| Crystal | Symmetry | measured | Method | Result |
|---|---|---|---|---|
| CoUO4 | Imma | - | r2SCAN+U | maximum spin moment within an atomic sphere 2.57 μB; energy change from the most favourable altermagnetic order to the most favourable competing order -3.9 meV per magnetic atom |
| Mn22SiC6 | Fm-3m | - | DFT-r2SCAN | maximum spin moment within an atomic sphere 3.48 μB |
| AgFeBr4 | P-42c | - | r2SCAN+U+rVV10 | maximum spin moment within an atomic sphere 3.88 μB; splitting between spin-up and spin-down bands averaged over the top 1 eV of filled states 0.056 eV; avg. spin splitting (CBM to CBM + 1 eV) 0.017 eV; energy change from the most favourable altermagnetic order to the most favourable competing order 0.4 meV per magnetic atom |
| SrFe(PO4)F2 | P21/c | - | r2SCAN+U | maximum spin moment within an atomic sphere 4.06 μB; energy change from the most favourable altermagnetic order to the most favourable competing order -1.1 meV per magnetic atom |
| FeNi2Ir | I-4m2 | - | DFT-r2SCAN | maximum spin moment within an atomic sphere 3.12 μB |
| Ba3CaFe2O9 | P63/mmc | - | r2SCAN+U | maximum spin moment within an atomic sphere 2.55 μB; energy change from the most favourable altermagnetic order to the most favourable competing order -8.7 meV per magnetic atom |
| MnIrPtGa | I-4m2 | - | DFT-r2SCAN | maximum spin moment within an atomic sphere 3.86 μB |
| Zr2Cr4Ni3C3 | C2/c | - | DFT-r2SCAN | maximum spin moment within an atomic sphere 1.47 μB; energy change from the most favourable altermagnetic order to the most favourable competing order -28 meV per magnetic atom |
| Y8NiAg2 | C2/m | - | DFT-r2SCAN | maximum spin moment within an atomic sphere 0.55 μB |
| BaRu(BO3)2 | R-3 | - | DFT-r2SCAN | maximum spin moment within an atomic sphere 1.16 μB |
| Ba3NiNb2O9 | P-3m1 | ordered moment = 1.81 μB (for Ni, 2 K, neutron powder diffraction) | r2SCAN+U | maximum spin moment within an atomic sphere 1.73 μB |
| CaTcO4 | I4_1/a | - | DFT-r2SCAN | maximum spin moment within an atomic sphere 0.41 μB |